First-principles data

Bi2OS2 [P4/nmm] (+3% biaxial strain in the (001) plane) was studied in PET-MAD-S 1.6+D3(BJ) (machine-learned potential) (remark: without LO-TO splitting), where its highest Γ-point phonon frequency equals 455 cm^-1.
NaAgC2 [P4/mmm] was studied in vdW-DF2 (remark: without LO-TO splitting), where its highest Γ-point phonon frequency equals 1964 cm^-1. In the lab, it shows a highest zone-centre phonon of 1965 cm⁻¹ (powder, Raman).
Within HSE06+D3, CdPSeS2 [C2/m] is found to have a computed bandgap energy of 2.62 eV.
Within vdW-DF3-opt1, Cs2KRbPt2C4 [Cm] (-2% biaxial strain in the (010) plane) is found to have a computed Eg^dir of 1.053 eV.
Fe7Ni [R-3m] was studied in DFT (PBEsol), where its lowest zone-centre optic mode frequency (negative when imaginary) equals 157.9 cm^-1.
Within HSE06 hybrid DFT, Be4TeO3 [P-43m] is found to have a computed bandgap energy of 0.65 eV.
In2S2Se [I41md] was studied in PET-MAD-S 1.6 (machine-learned potential), where its second-order elastic constant C44 equals 12.60 GPa, its ν (Hill average) equals 0.250, its longitudinal sound velocity vl (polycrystalline) equals 2.964 km s⁻¹, its transverse wave speed cT in a polycrystalline solid equals 1.711 km s⁻¹ and its Debye temperature from elastic constants equals 180.1 K.
Within DFT (PBEsol), KCaP [P4/nmm] is found to have a formation energy from the elements of -0.80 eV per atom.
Within r2SCAN meta-GGA, Sc2AuZn [P4/mmm] is found to have a mean atomic volume of 18.9 Å^3/atom.
Ga3Al2N4P [R3m] (+0.5% biaxial strain in the (10-10) plane) was studied in DFT (PBEsol) (remark: without LO-TO splitting), where its highest Γ-point phonon frequency equals 708 cm^-1.
Within DFT (PBEsol), Er2BiTe [R-3m] (at 4.5 GPa) is found to have a volumetric strain of -8.174 %.
Ga5B3P8 [R3m] was studied in HSE06 hybrid DFT, where its computed bandgap energy equals 1.50 eV.